Ag$_{18}$Bi$_{5}$PdSe$_{18}$ (silver bismuth palladium selenide) (P1)
functional: r2SCAN+rVV10
density: 7.69 g/cm³
energy above competing phases: 62 meV/atom
cohesive energy: 3.10 eV/atom
states at Fermi level: 0.19 per eV per atom

RbTaCl$_{6}$ (rubidium tantalum chloride) (R-3)
functional: HSE06
calculated band gap: 3.96 eV

Ca$_{2}$YNbO$_{6}$ (calcium yttrium niobium oxide) (P2$_{1}$/c)
functional: HSE06
calculated least direct gap: 5.11 eV

Cu$_{3}$Au$_{2}$ intermetallic (P4/m), (111) face
functional: r2SCAN
work function: 4.69 eV

W2Al3Ge (C2), elements: metals
functional: r2SCAN
energy of the cheapest swap of two unlike atoms: -0.13 eV

LaScIr intermetallic (P4/nmm), (100) face
functional: r2SCAN+rVV10
work function: 2.83 eV

Ga4SnSb2Te (I-4)
functional: HSE06
calculated least direct gap: 0.60 eV
calculated band gap with spin-orbit coupling: 0.38 eV

BaP3 (C2/m)
functional: a fit to the RPA's screening (on r2SCAN's bands)
inverse range of the screening: 1.24 Å⁻¹

K2NaAlP2 (Ibam)
functional: HSE06
calculated band gap: 2.33 eV

La$_{2}$MgSi$_{2}$ (lanthanum magnesium silicide) (P4/mbm)
functional: r2SCAN
remark: −3.38 eV on another face
adsorption energy of S by r2SCAN: -2.76 eV

BaSrO$_{2}$ (barium strontium oxide) (I4$_{1}$/amd)
functional: HSE06
calculated least direct gap: 3.80 eV

TeSeO4 (Ima2)
functional: r2SCAN with spin-orbit coupling
spin splitting at the valence edge in r2SCAN: 37 meV
spin splitting at the conduction edge in r2SCAN: 88 meV
valley splitting of the valence edge in r2SCAN: 37 meV

AlZnAsSe (R3m)
functional: r2SCAN+rVV10
formation energy: -0.71 eV per atom

monoclinic aluminum niobate (C2/m)
functional: G0W0 with the Bethe-Salpeter equation (from r2SCAN)
energy of the lowest direct exciton by G0W0 and the Bethe-Salpeter equation: 5.02 eV
calculated binding energy of the exciton that the optical gap counts: 1.26 eV

KCuSe (potassium copper selenide) (P6$_{3}$/mmc)
functional: r2SCAN
volume: 24.1 Å³ per atom
measured: volume 24.06 Å³/atom (diffraction)

ScNbP (scandium niobium phosphide) (Pnma)
functional: LDA
density: 5.75 g/cm³
energy above competing phases: -73 meV/atom
states at Fermi level: 0.50 per eV per atom